| Formula | Space group | Functional | Remark | Result | lab value |
|---|---|---|---|---|---|
| La5V2O12 | C2, No. 5 | r²SCAN+U | the magnetic order is undecided | maximum atomic magnetic moment μ_max 0.75 Bohr magnetons; Js 0.04 T; E(lowest non-FM order) − E(FM) 0.0 meV per magnetic atom | - |
| Ba2NpO5 | C2/c, No. 15 | r2SCAN | - | maximum atomic magnetic moment μ_max 0.98 Bohr magnetons; Js 0.00 T; E(lowest non-FM order) − E(FM) -2 meV per magnetic atom | - |
| LaCoGe2 | Cmcm | r2SCAN | - | maximum atomic magnetic moment μ_max 1.06 Bohr magnetons; Js 0.00 T; absolute DOS spin polarization at EF 0.00 %; E(lowest non-FM order) − E(FM) -36 meV per magnetic atom | - |
| TlCr2Te4 | C2/m, No. 12 | r²SCAN+rVV10 | the magnetic order is undecided | maximum atomic magnetic moment μ_max 3.07 Bohr magnetons; Js 0.30 T; absolute DOS spin polarization at EF 29 %; E(lowest non-FM order) − E(FM) 1 meV per magnetic atom | - |
| CaNi3Cu2 | P6/mmm, No. 191 | r2SCAN | the magnetic order is undecided | maximum atomic magnetic moment μ_max 0.23 Bohr magnetons; Js 0.09 T; absolute DOS spin polarization at EF 43 %; E(lowest non-FM order) − E(FM) 0.0 meV per magnetic atom | - |
| La3Al2Sn2 | Immm, No. 71 | r²SCAN+rVV10 | - | maximum atomic magnetic moment μ_max 0.20 Bohr magnetons; Js 0.00 T; absolute DOS spin polarization at EF 0.00 %; E(lowest non-FM order) − E(FM) -7 meV per magnetic atom | - |
| La3HgO2 | C2/m | r2SCAN | the magnetic order is undecided | maximum atomic magnetic moment μ_max 0.12 Bohr magnetons; Js 0.00 T; absolute DOS spin polarization at EF 66 % | - |
| NbMn2 Laves phase | - | r2SCAN | - | maximum atomic magnetic moment μ_max 2.98 Bohr magnetons; Js 0.00 T; absolute DOS spin polarization at EF 0.00 % | - |
| HfZrMo2 | Fm-3m | r2SCAN | - | maximum atomic magnetic moment μ_max 0.25 Bohr magnetons; Js 0.11 T; absolute DOS spin polarization at EF 9 % | - |
| SrNdCrO4 | I4mm, No. 107 | HSE06 | 4f moments left out | maximum atomic magnetic moment μ_max 2.34 Bohr magnetons; Js 0.00 T; E(lowest non-FM order) − E(FM) -78 meV per magnetic atom | - |
| SrY4Mg5 | P4/mmm, No. 123 | r2SCAN | the magnetic order is undecided | maximum atomic magnetic moment μ_max 0.12 Bohr magnetons; Js 0.01 T; absolute DOS spin polarization at EF 2 % | - |
| Mn3AlC | Pm-3m | r2SCAN | - | maximum atomic magnetic moment μ_max 2.98 Bohr magnetons; Js 0.00 T; absolute DOS spin polarization at EF 0.00 %; E(lowest non-FM order) − E(FM) -16 meV per magnetic atom | ordered moment 1.25 μB (perovskite type, for Mn), saturation moment per atom 0.726 μB (powder, 77 K, Faraday balance) |